DFT results

1. monoclinic Al4NiGeO9 (space group Cc, #9), (0 4 1)-oriented surface: r2SCAN+U (remark: may be polar) surface energy 1.97 J/m2
2. TiCoGa5 (space group P4/mmm), (113) surface, no spin: r2SCAN+rVV10 work function 4.47 eV
3. cubic Ga15InN16 (space group I-43m, #217): r2SCAN shear modulus 107 GPa, Young's modulus 271 GPa
4. monoclinic Tl13Sb5O2 (space group P2/c, #13), (0 1 0)-oriented surface: r2SCAN (remark: on the second side of (010), O next to Sb, H to O) barrier to splitting adsorbed H2O in r2SCAN 0.51 eV, barrier to splitting gaseous H2O in r2SCAN 0.28 eV, energy of H2O's fragments side by side in r2SCAN -0.06 eV, transition-state energy for splitting H2O in r2SCAN 0.28 eV
5. tetragonal GaPt3Sb (space group P4/nmm, #129): r2SCAN density 14.57 g/cm³, energy above competing phases 115 meV/atom, cohesive energy 4.87 eV/atom, states at Fermi level 0.23 per eV per atom
6. calcium ferrite-type Al2MgO4 (space group Pnma, #62): HSE06 formation energy -3.01 eV/atom [observed: Al2MgO4 (spinel, Fd-3m): formation enthalpy = -2299.9 kJ/mol, or -3.4053 eV/atom]
7. rhombohedral Sn6InBiTe8 (space group R3m, #160), hydrogen interstitial defect (H_i): r2SCAN (remark: may include the filling of a band) binding energy of one added H atom -0.90 eV
8. rhombohedral Ba5K2F12 (space group R-3m, #166): r2SCAN+rVV10 density 4.32 g/cm³, energy above competing phases 25 meV/atom, cohesive energy 5.18 eV/atom
9. Ag3CrF6 (space group R-3c): r2SCAN volume 14.5 Å³/atom
10. hexagonal Ge3Si3N8 (space group P-6, #174): HSE06 volume 11.3 Å³/atom
11. hexagonal Ta4In11Sc12RbSe36 (space group P-6m2, #187): r2SCAN+rVV10 bulk modulus 19 GPa
12. tetragonal In2CsSbSe2 (space group P-4m2, #115), elements: metals: r2SCAN+rVV10 energy of the cheapest swap of two unlike atoms 2.05 eV
13. tetragonal SiTe2 (space group I-4, #82): r2SCAN volume 49.1 Å³/atom
14. rhombohedral LaNaO2 (space group R-3m, #166): r2SCAN volume 15.5 Å³/atom
15. pyrochlore Ho2Ge2O7, (2 1 1)-oriented surface: r2SCAN surface energy 2.16 J/m2
16. rhombohedral Pd3B (space group R-3c, #167): r2SCAN density 10.37 g/cm³, cohesive energy 4.90 eV/atom, states at Fermi level 0.273 per eV per atom [observed: Pd3B (Pnma): density = 10.925 g/cm³ (X-ray)]
17. orthorhombic Bi3Ni (space group Pnma, #62): revTPSS volume 25.6 Å³/atom
18. orthorhombic NbLu3O7 (space group C222_1, #20): r2SCAN magnetic moment 0.00 μB/atom
19. orthorhombic InPd5Mn2 (space group Pbam, #55): r2SCAN shear modulus 57 GPa, Young's modulus 152 GPa
20. orthorhombic WCuYO6 (space group Pna2_1, #33): r2SCAN+U calculated band gap 1.18 eV
21. SnGe3O6 (space group R3): r2SCAN density 4.93 g/cm³, cohesive energy 4.81 eV/atom
22. orthorhombic TaSr2N3 (space group Cmcm, #63), (3 1 1)-oriented surface: r2SCAN surface energy 1.11 J/m2
23. orthorhombic perovskite AlScO3: HSEsol volume 9.1 Å³/atom [observed: volume = 9.30 Å³/atom (283 K, diffraction)]
24. tetragonal MgCs2GeS4 (space group P4_2/nnm, #134): HSE06+D3 volume 26.0 Å³/atom